Calculated properties

Ta5Cr in P-3m1
functional: HSE03
calculated electronic band gap: 0.00 eV

LaY2O4I in P4/mmm, on the lattice of LaSb2O4I
functional: hybrid DFT (HSE06)
calculated electronic band gap: 3.13 eV

Ga2NP in P3m1, +1.2% biaxial strain in the (10-10) plane
functional: DFT (r2SCAN)
calculated electronic band gap: 0.00 eV

Mg3CdO4 in P3m1, on the lattice of Mg3ZnO4
functional: PBEsol+D3(BJ)
calculated electronic band gap: 1.25 eV

Ba3Lu2S6 in I4/mmm
functional: DFT (PBEsol)
calculated electronic band gap: 1.44 eV

Ag2HgGeS2Te2 in C2, -4.5% uniaxial strain along [010], other dimensions held
functional: r²SCANh
calculated electronic band gap: 0.94 eV

Cd3Zn3SeTe5 in P3m1, at 2 GPa
functional: hybrid DFT (HSE06)
calculated electronic band gap: 1.20 eV

K2NiF4-type barium orthostannate
functional: r²SCAN+D3(BJ)
calculated electronic band gap: 3.52 eV

Al4BAs3Sb2 in R3m
functional: HISS
calculated electronic band gap: 0.00 eV

SnCdHg3S5 in R3m
functional: DFT (PBEsol)
calculated electronic band gap: 0.21 eV

ZrS2 in R-3m, +2% biaxial strain in the (0001) plane, other dimensions held
functional: HSE06+D3(BJ)
calculated electronic band gap: 1.75 eV
measured: ZrS2 (P-3m1): band gap = 1.68 eV (n-type)

TiAuZnAl in Pmmm
functional: hybrid DFT (HSE06)
calculated electronic band gap: 0.00 eV

HfRhP in P-62m, on the lattice of TaRhP
functional: hybrid DFT (HSE06)
calculated electronic band gap: 0.00 eV

ScGaAl2N4 in P3m1, +1% uniaxial strain along [0001]
functional: DFT (PBEsol)
calculated electronic band gap: 2.85 eV

CuPt-ordered Ga2PAs, +0.5% biaxial strain in the (0001) plane
functional: TPSSh
calculated electronic band gap: 1.70 eV
measured: unstrained Ga2PAs (alloy, F-43m): band gap = 2.0 eV (300 K)

Sr2ZnNi3Si4N2 in C222
functional: hybrid DFT (HSE06)
calculated electronic band gap: 0.00 eV

Na3HgF6 in R3, at 16 GPa
functional: optPBE-vdW
remark: doubtful: a missing or small moment may come from starting with too little spin, or none
calculated electronic band gap: 0.00 eV

SrSn4SeS4 in Imm2
functional: DFT (PBEsol)
remark: doubtful: the gap is so narrow that the bands may be crossed or inverted
calculated electronic band gap: 0.04 eV

Ta4InC2P in P-6m2
functional: optB88-vdW
calculated electronic band gap: 0.00 eV

ScNaSSe in R3m, on the lattice of ScAgSSe
functional: r²SCANh
calculated electronic band gap: 2.74 eV

La3CaMg2 in P4/mmm
functional: DFT (r2SCAN)
calculated electronic band gap: 0.00 eV

CsAgPo in P4/nmm
functional: SOGGA
calculated electronic band gap: 0.29 eV

In6NP2As3 in P3m1
functional: DFT (r2SCAN)
calculated electronic band gap: 0.00 eV

Na2YBiTe3Se in Pm, -2% biaxial strain in the (010) plane
functional: optB86b-vdW
calculated electronic band gap: 1.51 eV